anatase TiO₂ in I4₁/amd; DFT-HSE06; calculated band gap Eg 3.6 eV [measured: band gap = 3.3 eV (anatase)]
wurtzite ZnSe; DFT-PBEsol; cell volume per atom 22 Å3/atom [measured: volume = 22.39 Å³/atom (diffraction)]
Si11 Sn1 in C2, constrained to the GeSi₁₁ lattice; DFT-r2SCAN; average nearest-neighbour interatomic distance 2.339 Å; mean Sn-site bond distance (CN = 4) 2.520 Å
Ga1 In1 N2 in P-6m2; DFT-PBE; cell volume per atom 14 Å3/atom
Al1 Cu1 Ni1 Ti1 in P4mm; MACE-MPA-0 (machine-learned potential); cell volume per atom 13 Å3/atom
C1 Mo2 in Pbcn, +0.5% (001) biaxial strain; DFT (LDA); cell volume per atom 12 Å3/atom
Hf3 O8 V1 in Amm2; DFT-PBE; largest local magnetic moment (spin contribution) 1.031 μB
Cr3 Fe4 Lu1 O12 in C2/m; PBE+U; E_form -2.0 eV/atom